Simulation summary

At the GGA-PBEsol level, hexagonal close-packed lanthanum shows a density of 6.669 g/cm³, a mean distance to the nearest neighbour of 3.653 Å, a lattice constant a of 3.661 Å, a lattice constant c of 5.959 Å and a mean distance from the La site to its 12 nearest neighbours of 3.657 Å. Experiment gives La (double hexagonal, P63/mmc) a density of 6.166 g/cm³ (298 K).

At the PET-MAD-S 1.6 (machine-learned potential) level, AgZn2InSe4 (Pm) (-1.2% biaxial strain in the (001) plane) shows a volume of 25 Å³ per atom.

According to SevenNet-l3i5 (machine-learned potential), Pd5NiGe3 (Amm2) ((001)-plane biaxial strain: -1.6%) has a volume of 15 Å³ per atom.

According to RPBE, CuAu-I-type PtMn (+4.5% shear deformation between [100] and [001]) has a density of states within about 0.4 eV of the Fermi level of 0.504 states/eV per atom and a largest spin moment on one atom of 3.658 μB. In the lab, unstrained PtMn (tetragonal, P4/mmm) shows an ordered moment of 4.3 μB (for Mn, 290 K).

According to DFT-LDA, cesium lead bromide (Amm2) (+2.4% uniaxial strain parallel to [010]) has a hole mass (harmonic mean over directions) of 0.205 m_e. As measured, unstrained CsPbBr3 (Pnma) has a hole mass of 0.24 m_e (single crystal, angle-resolved photoelectron spectroscopy).

At the PBE+U level, BaPbTi2O6 (P4/mmm) shows a computed band gap of 2.4 eV.

According to HSE06@PBE, ordered Ga0.75Al0.25N (Pm) (Pm ordering, 42% unlike pairs) has a computed band gap of 3.8 eV. Experiment gives Ga0.75Al0.25N (alloy, amorphous) an optical gap of 4.1 eV (film, from transmission cutoff near 300 nm, UV-visible transmission).

At the PET-OMat-S (machine-learned potential) level, InSc2N3 (Immm) (same cell size and shape as YSc2N3) shows a bulk modulus of 146 GPa.

At the GGA-PBEsol level, cubic strontium titanate ((001)-plane biaxial strain: +1%) shows an energy relative to the unstrained cell of 2.551 meV/atom and a mean in-plane stress, positive in tension of 3.699 GPa.

According to GFN1-xTB (tight binding), 2H-silicon carbide (P63mc) ((0001) plane strained biaxially by +1.5%, remaining dimensions unchanged) has an energy relative to the unstrained cell of 7.960 meV/atom and a mean in-plane stress, positive in tension of 7.280 GPa.

At the GGA-PBE level, MgHgZn2S4 (P3m1) shows a hole mass (harmonic mean over directions) of 0.439 m_e, a shear modulus (Hill average) of 22.56 GPa, a Young's modulus (Hill average) of 60.14 GPa, an elastic constant C11 of 89.64 GPa and an elastic constant C12 of 45.17 GPa.

According to DFT-LDA, MoReS2Se2 (Pm) (remark: doubtful: it includes the strain energy of another functional's geometry) has a formation energy of -0.6 eV per atom.

At the r²SCAN level, Mn3Ni3AsP2 (P-6) (remark: not the ground state) shows a density of states within about 0.2 eV of the Fermi level of 0.578 states/eV per atom, a spin polarisation near the Fermi level of -18.51 % and a largest spin moment on one atom of 3.286 μB.

At the HSE06@PBE level, a two-dimensional (2D) nanosheet of gallium(II) sulfide (same cell size and shape as GaSe) shows an electron affinity of 4.2 eV.

At the GGA-PBEsol level, Mn5FeSn2 (Amm2) (+1% uniaxial strain parallel to [010]) shows a longest distance from Sn to its first shell of neighbours of 2.719 Å and a mean transverse strain of -0.282 %.

At the r²SCAN level, HfZrSn2S8 (C2/m) shows a shortest distance from Zr to its first shell of neighbours of 2.568 Å and a longest distance from Zr to its first shell of neighbours of 2.620 Å.

At the LAK level, Hf2SiGeO8 (Imm2) shows a volume of 11 Å³ per atom.

At the GGA-PBEsol level, TbGaAs (P-6m2) (remark: doubtful) shows a density of states within about 0.2 eV of the Fermi level of 3.156 states/eV per atom.

At the GGA-PBE level, a two-dimensional (2D) nanosheet of GeSnSSe3 shows a mean distance to the nearest neighbour of 2.571 Å, a height between the outermost atoms of 3.177 Å, a lattice constant a of 3.710 Å, a lattice constant b of 6.429 Å and a mean distance from the Ge site to its 6 nearest neighbours of 2.573 Å.

According to MACE-MPA-0 (machine-learned potential), HfTi6C2N5 (R3m) has an elastic constant C44 of 192.1 GPa.

At the GGA-PBE level, Ti2HfCN2 (I4/mmm) (-4.5% uniaxial strain parallel to [001]) shows a computed band gap of 0.0 eV.

At the SevenNet-l3i5 (machine-learned potential) level, Ni2Cu2N (P4/mmm) (-0.8% uniaxial strain parallel to [110]) shows an energy relative to the unstrained cell of 0.169 meV/atom and a uniaxial stress, positive in tension of -0.633 GPa.

At the PBEsol+U level, CaTi2O4 (Cmcm) shows a density of states within about 0.4 eV of the Fermi level of 0.366 states/eV per atom.

At the PET-OMat-S (machine-learned potential) level, W2Al5N7 (P-6m2) shows a formation energy of -0.6 eV per atom.

According to GGA-PBEsol, Na2BiSbTe4 (C2/m) has a computed band gap of 0.8 eV.

At the PET-MAD-S 1.6 (machine-learned potential) level, Ta4WHf2C7 (Cm) shows a formation energy of -0.7 eV per atom.

At the GGA-PBEsol level, Ni6AuCu2Sn3 (P-3m1) ((0001)-plane biaxial strain: -1%) shows a volume of 13 Å³ per atom.

According to SevenNet-0 (machine-learned potential), pyrite iridium oxide has a volume of 10 Å³ per atom. Experiment gives IrO2 (P42/mnm) a volume of 10.68 Å³/atom (diffraction).

At the GGA-PBEsol level, Pt3Cd3Ga2 (Pmm2) (remark: doubtful) shows a density of states within about 0.2 eV of the Fermi level of 0.327 states/eV per atom.

According to PBE+D3(BJ), ordered PtS0.5Se1.5 (Cm) ((100)-plane biaxial strain: -0.8%) (remark: doubtful) has a density of states within about 0.2 eV of the Fermi level of 0.197 states/eV per atom.

According to GGA-PBE, RuZr2NbN4 (Cmmm) has a volume of 11 Å³ per atom.

At the AM05 level, tin dioxide (P6222) shows a computed smallest direct gap of 2.043 eV. Measurements on SnO2 (rutile, P42/mnm) find a band gap of 3.7 eV.